At the vdW-DF level, perovskite SrFeO3 shows a net magnetic moment of 0.71 μB/atom. In experiments on it, the saturation moment per atom is 0.7 μB (in a saturating field, 4 K, pulsed-field magnetization along [111]).

At the r2SCAN meta-GGA level, YRhCoP2 (#119) (remark: not the ground state) shows a net magnetic moment of 0.28 μB/atom.

At the HSE06 hybrid DFT level, W2NbVTe8 (#44) shows a net magnetic moment of 0.17 μB/atom.

At the r²SCAN+D3(BJ) level, Ta2NbVS8 (#25) (remark: doubtful) shows a net magnetic moment of 0.03 μB/atom.

According to DFT (PBEsol), LaFeF6 (#225) (+1.6% equibiaxial strain in (110), other strain components zero) has a net magnetic moment of 0.62 μB/atom.

According to TM, K3MgCoBiO6 (#5) has a net magnetic moment of 0.25 μB/atom.

According to LDA (VWN), L10 PtMn has a net magnetic moment of 0.00 μB/atom.

At the BEEF-vdW level, Ti4MoCu3 (#123) shows a net magnetic moment of 0.24 μB/atom.

According to HISS, MgRhF6 (#148) has a net magnetic moment of 0.12 μB/atom.

At the HISS level, BaCoS2O8 (C2/m) shows a net magnetic moment of 0.25 μB/atom.

At the r2SCAN meta-GGA level, Cr4PtGaS8 (#216) shows a net magnetic moment of 0.80 μB/atom.

At the r²SCAN+rVV10 level, FeCoGe4 (Cmmm) shows a net magnetic moment of 0.17 μB/atom.

According to DFT (PBEsol), NaCuAsO4 (#82) has a net magnetic moment of 0.14 μB/atom.

At the HISS level, MnPd5 (P-62m) (remark: not the ground state) shows a net magnetic moment of 0.97 μB/atom.

According to HSE06 hybrid DFT, SrCoS2O8 (#12) (in the unit cell of BaCoS2O8) has a net magnetic moment of 0.25 μB/atom.

At the HSE06 hybrid DFT level, Mo2VC (#194) shows a net magnetic moment of 0.24 μB/atom.

According to r2SCAN meta-GGA, Hg2MnZnS2Se2 (#1) ((001)-plane biaxial strain: +3%) has a net magnetic moment of 0.00 μB/atom.

According to DFT (PBEsol), KY2FeO6 (#148) has a net magnetic moment of 0.30 μB/atom.

At the r2SCAN meta-GGA level, Pb2FeO2F2 (#139) shows a net magnetic moment of 0.56 μB/atom.

At the DFT-LDA level, alpha-O (#12) (at 4.5 GPa) shows a net magnetic moment of 1.00 μB/atom.

At the TM level, ScMnPb (#194) shows a net magnetic moment of 0.92 μB/atom.

At the DFT (PBEsol) level, BaMnWO6 (#149) (+2% strain along [11-20], no Poisson relaxation) shows a net magnetic moment of 0.33 μB/atom.

At the WC level, PdNi5 (#187) shows a net magnetic moment of 0.59 μB/atom.

At the optB86b-vdW level, Nb3CoMo4 (P4/mmm) shows a net magnetic moment of 0.18 μB/atom.